beryllium sulphide [P-3m1], -3% biaxial strain in the (0001) plane by rVV10 => computed E$_g$ 3.66 eV [lab value: unstrained BeS (F-43m): band gap = 5.5 eV]
scandium sesquisulfide [C2/c] by r²SCAN => S–neighbour distance averaged over the 4 closest atoms 2.578 Å
Al3 B1 N2 Sb2 [Cm] by r²SCAN => frequency of the lowest Γ-point optical mode (negative values denote imaginary frequencies) 81.46 cm-1
krypton [Pm-3n], at 1.5 GPa by optPBE-vdW => frequency of the lowest Γ-point optical mode (negative values denote imaginary frequencies) 24.88 cm-1
Ag1 Mg4 Rh1 [P4/mmm] by PBEsol => frequency of the lowest Γ-point optical mode (negative values denote imaginary frequencies) 63.99 cm-1
Cd1 K2 S4 Sn1 [I-42m], +1% biaxial strain in the (110) plane by PBEsol => frequency of the lowest Γ-point optical mode (negative values denote imaginary frequencies) 65.17 cm-1, ε$_∞$ (isotropic average) 5.094, directionally averaged long-wavelength refractive index 2.257
Au1 Nb3 [Pm-3n], -1.5% biaxial strain in the (111) plane by r²SCAN+SOC => atomic volume 17.5 A^3/atom [lab value: unstrained Au1 Nb3 (Pm-3n): volume = 17.73 Å³/atom (diffraction)]
Ni2 Pd1 Pt1 Si2 [P4mm], +1.6% uniaxial strain along [001], other dimensions held by PBEsol => phonon contribution to the basal-plane electrical resistivity at 300 K 12.18 μΩ cm, phonon resistivity ρ$_{ph}$ parallel to c at T = 300 K 15.70 μΩ cm, λ$_e$-ph 0.136, conduction-electron mean free path at 300 K 22.15 nm